Calculations on SmCuP2 [I4/mmm] with DFT (r2SCAN) yield a V/N of 17.6 A^3/atom. In the lab, it shows a volume of 17.90 Å³/atom (diffraction). With hybrid DFT (HSE06), we obtain for ZrOTe [P213] a calculated E_g^dir of 2.38 eV. Calculations on Li15Mg2Si3 [R-3m] with DFT (PBE) yield a net magnetic moment μ of 0.00 μB/atom. Calculations on CsHgBi [Cmcm] with DFT (PBE) yield a V/N of 50.4 A^3/atom. With r2SCAN+rVV10, we obtain for PbCuO(OH)5 [P1] a net magnetic moment μ of 0.00 μB/atom. With DFT (r2SCAN), we obtain for CsKPtAs2 [Cmcm] a density ρ of 5.62 g/cm^3, an energy relative to competing phases of -19 meV/atom and a cohesive energy of 3.25 eV per atom. With DFT (PBE), we obtain for YPt3Be2 [P6/mmm] a V/N of 15.1 A^3/atom. With DFT (r2SCAN), we obtain for YMnAl [P4/nmm] a V/N of 21.8 A^3/atom.